First-principles data

C2CdSSc4 (P-6m2, no. 187) was studied in PET-OMat-S (machine-learned potential), where its Voigt–Reuss–Hill shear modulus equals 44.56 GPa, its E_Hill equals 112.3 GPa, its elastic stiffness coefficient c11 equals 182.1 GPa, its elastic stiffness coefficient c12 equals 48.98 GPa, its elastic stiffness coefficient c13 equals 30.30 GPa and its elastic stiffness coefficient c33 equals 131.8 GPa. Within r2SCAN, MoN2V (P-6, no. 174) is found to have a formation enthalpy of -0.91 eV per atom. Within N12, BaMg (Imma, no. 74) is found to have an atomic volume of 40.3 Å³ per atom. Within LDA, dicopper trioxide (Fdd2, no. 43) is found to have an atomic volume of 9.3 Å³ per atom. Within HSE06, elemental silicon (Cmmm, no. 65) is found to have a DOS near EF (about ±0.4 eV) of 0.309 states/eV per atom and a highest Gamma-point phonon wavenumber of the calculated cell of 360.8 cm-1. Within PET-OMat-S (machine-learned potential), Cs2F5MoO (I4mm, no. 107) is found to have a lowest optical-branch frequency at the BZ center (negative for an imaginary mode) of 22.58 cm-1. AuCaLaPd (Amm2, no. 38) was studied in r2SCAN, where its atomic volume equals 25.5 Å³ per atom. Within r2SCAN, In3GaAsPSb2 (Cm) (-1.5% biaxial strain in the (001) plane, other dimensions held) is found to have a total energy per atom referenced to zero strain of 5.409 meV/atom and a ⟨σ∥⟩ (tension positive) of -2.032 GPa. Within r2SCAN, MgInGa4S8 (F-43m) is found to have a DOS near EF (about ±0.4 eV) of 0.181 states/eV per atom. Within HSE06, Mg4S2SeTe2Zn (Cm, no. 8) is found to have a calculated electronic band gap of 2.50 eV. LaV2Si2C (P4/mmm) was studied in PBEsol, where its bulk elastic modulus equals 160 GPa. Within PBEsol, BiO2S4Y3 (Cm, no. 8) is found to have a formation enthalpy of -2.17 eV per atom. Within PBEsol, BrCsO6Ti (P312, no. 149) (fixed CsTiO6I cell) (remark: doubtful) is found to have a direction-averaged optical dielectric constant of 4.297 and a directionally averaged long-wavelength refractive index of 2.073. Within PET-OMAD-S+D3(BJ) (machine-learned potential), C3IN (P21/m, no. 11) is found to have a lowest optical-branch frequency at the BZ center (negative for an imaginary mode) of 40.37 cm-1. Within HSE06, RuSc5 (C2/m, no. 12) is found to have a DOS near EF (about ±0.2 eV) of 0.744 states/eV per atom. As measured, unstrained Co2GaTi (Fm-3m) has a volume of 12.50 Å³/atom (diffraction). Heusler Co2GaTi ((001) biaxial strain, ε = +4.5%) was studied in PBEsol, where its atomic volume equals 12.4 Å³ per atom.